Calculated properties

SnCdSSe (space group No. 10), fixed SnGeSSe cell by r2SCAN (remark: doubtful: the gap is so narrow that the bands may be crossed or inverted) -> calculated E_gap 0.05 eV
MgAl₂GeO₆ (space group No. 146), fixed MgAl₂SnO₆ cell by r²SCANh -> calculated E_gap 5.53 eV
C7H11NO5 (space group P-1), +2% uniaxial strain along [010] by r²SCAN+D3(BJ) (remark: doubtful) -> m_h* (harmonic average over directions) 7.554 m0
Ti6Co5Ir (space group Immm) by r2SCAN -> D(E) averaged from about 0.4 eV below to about 0.4 eV above E_F 0.639 states/eV per atom, spin polarization ratio near the Fermi energy 65.08 %, highest spin moment of any atom 1.467 Bohr magnetons
ScF₃ (space group No. 194) by HSE06+BSE -> binding energy E_bind of the lowest momentum-direct exciton 1.418 eV, lowest bright exciton energy 6.205 eV, refractive index at λ = 589 nm from the Bethe–Salpeter equation 1.868; vs experimental value: ScF3 (Pm-3m): refractive index 1.401 (at 589 nm, only one index listed)
Zr₂Ta₂NbFe (space group No. 12) by LDA (VWN) (remark: doubtful: the average over energy may be far from the value at the Fermi level itself, and can even change the other way) -> D(E) averaged from about 0.2 eV below to about 0.2 eV above E_F 0.895 states/eV per atom
SC16 GaAs (space group Pa-3) by r²SCANh -> average volume per atom 20.9 Å³ per atom; vs experimental value: GaAs (F-43m): volume 22.59 Å³/atom (diffraction)
SbGaS₂Se (space group No. 36) by rev-vdW-DF2 -> m_h* (harmonic average over directions) 1.148 m0, median optical transition energy E_med 3.753 eV
InB₅N₄P₂ (space group No. 187) by MS-B86bl -> calculated E_gap 0.00 eV
HfSTe (space group No. 216) by PBEsol -> E_form -1.16 eV/atom
YPd₂Al (space group No. 194) by HSE06 -> bulk modulus B 108 GPa
Mg₂Ga₂S₅ (space group No. 164), (0001)-plane biaxial strain: +2% by HSE06+D3 -> strain perpendicular to the (0001) plane -0.830 %
scheelite-type CaMoO₄ (space group No. 88), at 2 GPa by r2SCAN -> calculated minimum vertical band gap 3.759 eV; vs experimental value: CaMoO4 (I41/a) at ambient pressure: band gap 4.76 eV (single crystal, optical absorption edge)
PtPd₈ (space group No. 139) by LDA -> D(E) averaged from about 0.2 eV below to about 0.2 eV above E_F 2.152 states/eV per atom
Co3PtCu4 (space group P2/m), +0.8% biaxial strain in the (001) plane by PBEsol -> D(E) averaged from about 0.2 eV below to about 0.2 eV above E_F 0.980 states/eV per atom, spin polarization ratio near the Fermi energy -62.97 %, highest spin moment of any atom 1.715 Bohr magnetons, energy relative to the unstrained structure 0.749 meV atom⁻¹, average in-plane stress (tensile positive) 1.341 GPa
WSnPtS₆ (space group No. 156), fixed VSnPtS₆ cell by HSE06 -> calculated E_gap 0.00 eV
Ag8Ge (space group I4/mmm) by r²SCAN+rVV10 -> average volume per atom 17.0 Å³ per atom
K3ClBr2 (space group P-3m1) by MACE-MPA-0+D3(BJ) (machine-learned potential) -> bulk modulus B 17 GPa
Ta2Pd2AlIn (space group P-4m2) by LDA -> lowest zone-centre optic mode frequency (negative when imaginary) 110.4 1/cm
Al2WO6 (space group P-31m) by r2SCAN -> E_form -2.88 eV/atom
PtSe2 (space group Pa-3) by r²SCAN+rVV10 -> E_form -0.23 eV/atom
TaOsAgO₆ (space group No. 149) by PBEsol -> average volume per atom 12.4 Å³ per atom
Ag₂C₃S₃ (space group No. 2) by PET-OMAD-S (machine-learned potential) -> lowest zone-centre optic mode frequency (negative when imaginary) 32.86 1/cm
Mo2Se3Te (space group P-1), P-1 order with 46% unlike pairs by r²SCAN+D3(BJ) -> density ρ 6.934 g/cm³, average distance from each atom to its closest neighbor 2.568 Å, a-axis length 6.666 Å, lattice parameter b 6.835 Å, cell parameter along the c axis 7.189 Å